Computed values

- Ga2V2BaO7 [P1]: r²SCAN net moment 0.33 μB/atom
- MnCuRbS2 [I-4m2], biaxial ε_∥ = -3%, (001) plane: PBE net moment 1.00 μB/atom
- Al2CoRh [P4/mmm]: LAK net moment 0.10 μB/atom
- Ni [I4/mmm]: PBEsol net moment 0.59 μB/atom; vs lab value: Ni (Fm-3m): saturation moment per atom = 0.6 μB (bulk)
- Ni3Co4Fe [P3m1], +1.8% shear deformation between [11-20] and [1-100]: PBEsol net moment 1.33 μB/atom
- NiFeB2 [I-4m2], biaxial ε_∥ = +1.2%, (100) plane: PBE net moment 0.29 μB/atom
- Fe3Co2 [I4/mmm]: PBEsol net moment 2.26 μB/atom
- NiAgCo [P3m1], under uniaxial strain of -2.25% in the [0001] direction, other dimensions fixed: PBEsol (remark: doubtful) net moment 0.00 μB/atom
- Ga2Cr2In2O9 [Pbam]: PBE+U net moment 0.40 μB/atom
- AlAgCo [P3m1]: PBE net moment 0.37 μB/atom
- CrPCl, sheet, +1% uniaxial strain in its plane, at right angles to a shortest lattice vector: PBEsol net moment 0.67 μB/atom
- L21 Co2FeSi: PBE net moment 1.36 μB/atom; vs lab value: saturation moment per atom = 1.492 μB (L2_1 Heusler, 5 K, SQUID magnetometry)
- Co2Ta [Fd-3m], using the TaRu2 cell parameters: PBE net moment 0.78 μB/atom
- FeCsBr4 [P4/mmm]: LDA net moment 0.00 μB/atom
- BiRuSr2O6 [P4/mmm]: r²SCAN net moment 0.20 μB/atom
- VBiSe4 [Cmmm]: PW91 net moment 0.11 μB/atom